[PBE] WGeSi (I4mm, no. 107), H_i⁰ center, pure-element reservoirs, 27-atom supercell (remark: doubtful: it includes the strain energy of another functional's geometry): formation energy = 1.29 eV
[r²SCAN+D3(BJ)] TaSnS3Se (Pm, no. 6): formation energy = -0.80 eV/atom
[PBE] SrSnN2 (P4/nmm, no. 129), (100) surface, 8.0 Å thick layer: ionization energy = 3.69 eV
[LDA] YAgTe2 (P-421m, no. 113), (100) surface, 10.4 Å thick layer: computed smallest direct gap = 0.502 eV
[SevenNet-0 (machine-learned potential)] monoclinic AlNbO4: volume = 12.2 Å³/atom
[HSE06@PBE] 1T-HfSe2, isolated sheet, 3 monolayers: electron affinity = 4.73 eV
[r2SCAN] B2 TiRu (Pm-3m, no. 221): density of states within about 0.2 eV of the Fermi level = 0.232 states/eV per atom, mean Fermi velocity = 6.952 10⁵ m/s
[PET-OMat-S (machine-learned potential)] Ag3In (P-3m1): volume = 19.4 Å³/atom; vs experimental value: Ag3In (Pm-3m): volume 17.79 Å³/atom (diffraction)
[HSE06] ordered Sn0.5Ge0.5O2 (P21/c, no. 14), (001) surface, 9.8 Å thick layer: computed band gap = 2.20 eV
[PBE] ordered PbS0.4Se0.6 (C2/m, no. 12), Bi_Pb center (next to 3 S and 3 Se), 1 out of 15: substitution energy = 0.93 eV
[LDA] ScSe, film, in (110) orientation,, thickness ≈ 12 Å: density of states within about 0.2 eV of the Fermi level = 0.600 states/eV per atom
[SevenNet-l3i5 (machine-learned potential)] MgF2 (Pa-3, no. 205), (001) surface, 7.4 Å thick layer: surface energy = 0.70 J/m2
[PBEsol] InBi, film, in (100) orientation,, thickness ≈ 10 Å: density of states within about 0.2 eV of the Fermi level = 0.383 states/eV per atom
[r²SCAN+rVV10] Cu2ZnSnS2Se2 (Fmm2, no. 42), V_S⁰ center, pure-element reservoirs, 32-atom supercell (remark: doubtful: it includes the strain energy of another functional's geometry): formation energy = 2.38 eV
[HSE06@PBE] Zn3O2S (Imm2, no. 44), (100) surface, 6.9 Å thick layer: computed band gap = 3.25 eV
[MACE-MPA-0 (machine-learned potential)] KLi3Nb4O12 (R3): volume = 12.0 Å³/atom
[PBEsol] TiMo, film, in (010) orientation,, ~9 Å thick ({110} of the parent cubic lattice), outermost Ti replaced by Nb: density of states within about 0.2 eV of the Fermi level = 0.965 states/eV per atom
[PBEsol] B1 GdN, (001) surface, 19.7 Å thick layer: largest spin moment on one atom = 6.813 μB
[PBE] LiScS2 (R-3m, no. 166), Cl_S center, 1 out of 14: substitution energy = 0.09 eV
[PBE] FeNi2O4 (Fd-3m, no. 227) (remark: doubtful): formation energy = -0.90 eV/atom
[r2SCAN] SnO2 (P3121, no. 152), (0001) surface, 6.3 Å thick layer (remark: doubtful: it includes the strain energy of another functional's geometry): surface energy = 1.01 J/m2
[PBE] WReO6 (P4/mmm, no. 123), V_Re⁰ center, pure-element reservoirs, 32-atom supercell (remark: doubtful: it includes the strain energy of another functional's geometry): formation energy = 12.93 eV
[PBEsol] ordered Cd0.25Zn0.75O (P3m1, no. 156), V_Zn⁰ center (site 1 of 3), 32-atom simulation cell (remark: doubtful: the moment doesn't fit the electron count, so bands are partly filled on this k-mesh): net spin moment of the cell = 1.744 μB, largest spin moment on one atom = 0.284 μB
[r2SCAN] Ru2RhNiAl4 (Pmm2), neutral Ni-on-Al antisite (next to 6 Al, 2 Rh and 6 Ru), 32-atom cell, from the pure elements: formation energy = 2.35 eV